DFT results

Formula & Space group & Theory & Calculated band gap [eV] & experimental value \\
\hline
MnIn2SnP4 & I-4 & HSE06 & 1.45 & - \\
triclinic AlBiSiO5 & P-1, No. 2 & PBE & 2.93 & - \\
orthorhombic KOH·3H2O & Amm2, No. 38 & HSE06 & 6.04 & - \\
monoclinic MnRbFr2O4 & P21/m, No. 11 & r2SCAN+U & 2.37 & - \\
MnCuZn & I4mm & PBE & 0.00 & - \\
NaSbTe2 & P63mc & DD-r2SCANH with spin-orbit coupling & 0.98 & NaSbTe2 (alloy, Fm-3m): band gap = 0.47 eV \\
monoclinic Ni2Fe4K3As6 & C2/m, No. 12 & r2SCAN & 0.00 & - \\
orthorhombic TaEu2KO5 & Immm, No. 71 & PBE & 0.27 & - \\
Mn3O(CN2)2 & R-3m & HSE06 & 3.30 & - \\
cubic IrBaRbH6 & F-43m, No. 216 & HSE06 & 4.28 & - \\
CoMnO2 & P21/c & r2SCAN+U & 1.27 & - \\
monoclinic tin hexathiohypodiphosphate & C2/c, No. 15 & HSE06 & 2.89 & - \\
cubic RbI2Br & P213, No. 198 & HSE06 & 2.95 & - \\
Yb2Sn & P63/mmc & r2SCAN & 0.00 & - \\
cubic TlLiS & P213, No. 198 & HSE06 & 2.51 & - \\
K2NiF4-type MgRb2F4 & - & DD-r2SCANH with spin-orbit coupling & 12.32 & - \\